Simulation summary

crystal & space group & system & theory & remark & result & experiment \\
\hline
1T-VSe2 & P-3m1 & +2% uniaxial strain along [0001], other dimensions held & r2SCAN+D3(BJ) & - & D(E) averaged from about 0.2 eV below to about 0.2 eV above E$_{F}$ 0.515 states/eV per atom; Fermi velocity averaged over the Fermi surface 1.752 10⁵ m/s; spin polarisation of the electronic states near the Fermi level 84.37 %; maximum local spin moment 1.308 μB; energy difference ΔE with respect to the unstrained lattice 0.952 meV/atom; uniaxial stress (tension positive) 0.711 GPa & - \\
SrPdP & P-6m2 & - & PBEsol & - & elastic-constant Debye temperature T$_{D}$ 295.7 K & - \\
W$_{2}$Al & P-3m1 & - & r2SCAN & - & basal-plane resistivity scaling figure of merit (ρ$_{0λ}$) 8.795 10⁻¹⁶ Ω m²; ρ$_{0}$ × λ (∥ c) 11.74 10⁻¹⁶ Ω m² & - \\
L21 VRu$_{2}$Si & - & - & LDA & not the ground state & magnetic moment per atom 0.1 μ_B/atom & - \\
SnTiS$_{2}$Se$_{2}$ & C2 & - & PBEsol & - & orientationally averaged effective hole mass (harmonic average) 0.944 m0 & - \\
Ir$_{5}$In & P-62m & - & optB86b-vdW & - & D(E) averaged from about 0.2 eV below to about 0.2 eV above E$_{F}$ 0.977 states/eV per atom & - \\
MnCoNi$_{10}$ & C2/m & - & PET-OMat-S (machine-learned potential) & - & heat of formation 0.0 eV per atom & - \\
KRhSe$_{2}$ & P-3m1 & - & PBEsol & - & heat of formation -0.7 eV per atom & - \\
Nb$_{3}$Au & Cmmm & - & PBEsol & - & V/N 17 Å³ per atom & Nb3Au (Pm-3n): volume 17.66 Å³/atom (diffraction) \\
CdAgBi & P6$_{3}$mc & - & r2SCAN & without LO-TO splitting & ω$_{max}$(Γ) 115 cm^-1 & - \\
CuInGeO$_{4}$ & I-4 & - & MACE-MPA-0 (machine-learned potential) & - & V/N 15 Å³ per atom & - \\
Cd$_{4}$S$_{2}$SeTe & I-42m & - & Stillinger-Weber (force field) & - & lowest q = 0 optical phonon frequency ν$_{opt}$ (minus sign if imaginary) 103.6 cm^-1 & - \\
rock-salt CaSe & - & - & PBEsol & - & maximum zone-centre phonon frequency ω$_{max}$ of the modelled cell 198.9 cm^-1 & - \\
Nb$_{3}$Se$_{2}$Te$_{4}$ & P3m1 & - & r2SCAN+rVV10 & - & ρ$_{calc}$ 6.650 g/cm3; mean nearest-neighbour (NN) spacing 2.736 Å; lattice parameter a 3.601 Å; c 21.06 Å; average Nb-site bond length (6 nearest neighbors) 2.737 Å & - \\
Ba$_{2}$GeS$_{2}$Se$_{2}$ & P2$_{1}$/m & - & BEEF-vdW & - & heat of formation -1.5 eV per atom & - \\
MgSiPAs & I212121 & - & PET-MAD-S 1.6 (machine-learned potential) & without LO-TO splitting & ω$_{max}$(Γ) 451 cm^-1 & - \\